Computed values

| Formula | Symmetry | System | Functional | Atomic volume [Å^3/atom] | expt. |
|---|---|---|---|---|---|
| ordered Cd0.75Hg0.25Te | Amm2, no. 38 | - | SCAN+rVV10 | 36.2 | - |
| GaBP2 | R3m, no. 160 | (10-10)-plane biaxial strain: +0.5% | MACE-MPA-0 (machine-learned potential) | 15.9 | - |
| LaGeNO2 | Imma, no. 74 | - | MACE-MPA-0+D3(BJ) (machine-learned potential) | 11.8 | - |
| RuAg3Yb2Si4 | C222, no. 21 | - | PET-OMat-S (machine-learned potential) | 17.6 | - |
| Cu2SrO2 | I41/amd, no. 141 | uniaxially strained by -1% along [001] | r2SCAN+D4 | 14.4 | - |
| Rb2AuCl | Cmcm | - | HSE06 | 38.0 | - |
| ordered Ba0.5Ca0.5InAlTe4 | P422, no. 89 | - | PBEsol | 33.9 | - |
| open-framework Si (Si24) | - | - | revTPSS | 21.6 | Si (Fd-3m): volume = 20.02 Å³/atom (diffraction) |
| InSiTe3 | P-31m, no. 162 | - | LDA | 29.4 | - |
| AlGa2PAs2 | P3m1, no. 156 | - | ωB97X | 21.9 | - |
| C2ClNO | P-1, no. 2 | at a pressure of 6 GPa | PET-OMAD-S+D3(BJ) (machine-learned potential) | 12.3 | - |
| TiTaCN | Pmn21, no. 31 | - | MACE-MPA-0 (machine-learned potential) | 10.3 | - |
| rhombohedral NaN3 | - | - | PET-OMat-S (machine-learned potential) | 15.2 | - |
| Ca3Na3AsSb2 | P-62m, no. 189 | - | r2SCAN+D4+SOC | 27.1 | - |
| Al3GaN3P | Amm2, no. 38 | uniaxially strained by -1.5% along [010] | r2SCAN | 12.6 | - |
| HfLiNO | P-6m2, no. 187 | - | PBEsol | 11.8 | - |